* TiPt3SiGe (P-6m2): DFT (r2SCAN) density 13.50 g/cm³, mean distance to the nearest neighbour 2.576 Å, lattice constant a 4.341 Å, lattice constant c 5.533 Å, mean distance from the Pt site to its first shell of neighbours 2.822 Å
* orthorhombic Sc6IrCo5 (Cmmm), +4.5% uniaxial deformation along [001]: DFT-PBEsol (remark: doubtful) largest spin moment on one atom 0.301 μB, energy relative to the unstrained cell 10.46 meV/atom
* CaAs (P-62m): MS-PBEl volume 27.3 Å³/atom; vs experimental value: volume 26.39 Å³/atom (diffraction)
* tetragonal Sn2TiO4 (P42/mbc), biaxially strained by +3% in the (001) plane: hybrid DFT (HSE06) computed smallest direct gap 2.164 eV; vs experimental value: unstrained Sn2TiO4 (P42/mbc): band gap 1.5 eV (powder, surface photovoltage spectroscopy)
* monoclinic Cs4Rb4ZnHgBi4 (C2/m), 1.5 GPa: r²SCAN+D3(BJ) (remark: doubtful) hole mass (harmonic mean over directions) 1.063 m_e
* rhombohedral NaYPo2 (R-3m): TM volume 32.9 Å³/atom
* CdGa2GeAs4 (I-42m): TASK mean electron effective mass 0.06 m_e
* LiAgPb2Cl6 (R3): DFT (LDA) computed band gap 3.04 eV
* Rh5Cu4 (I4/mmm): MACE-MPA-0 (machine-learned potential) lowest optical phonon at the zone centre (negative if imaginary) 110.5 cm⁻¹
* tetragonal TiNbN2 (P4/mmm), biaxially strained by +0.8% in the (001) plane: hybrid DFT (HSE06) computed band gap 0.00 eV
* trigonal KNaPH (P3m1), -1.5% uniaxial deformation along [11-20]: HSEsol mean electron effective mass 0.28 m_e
* orthorhombic Ag5Al4 (Immm): PET-OMAD-S (machine-learned potential) lowest optical phonon at the zone centre (negative if imaginary) 27.74 cm⁻¹
* trigonal In5Ga3Te4Se4 (P3m1): HSE06+D3 lattice constant a 4.067 Å, density 5.413 g/cm³, mean distance to the nearest neighbour 2.654 Å, shortest distance from Ga to its first shell of neighbours 2.560 Å, longest distance from Ga to its first shell of neighbours 2.665 Å
* Mg3BN3 (P4/mmm): hybrid DFT (HSE06) lattice constant a 3.076 Å, lattice constant c 7.859 Å, density 2.807 g/cm³, mean distance to the nearest neighbour 1.747 Å, shortest distance from N to its first shell of neighbours 1.338 Å, longest distance from N to its first shell of neighbours 2.175 Å; vs experimental value: Mg3BN3 (hexagonal, Mg3BN3(I), low-pressure phase, P63/mmc): density 2.4 g/cm³ (calculated from lattice parameters)
* tetragonal W3Mo3Pt2 (P-4m2): EAM (force field) shear modulus (Hill average) 34.63 GPa, Young's modulus (Hill average) 96.77 GPa, elastic constant C11 180.6 GPa, elastic constant C12 145.5 GPa, elastic constant C13 145.8 GPa, elastic constant C33 177.8 GPa
* CoNiAl2 (P4/mmm): EAM (force field) volume 13.2 Å³/atom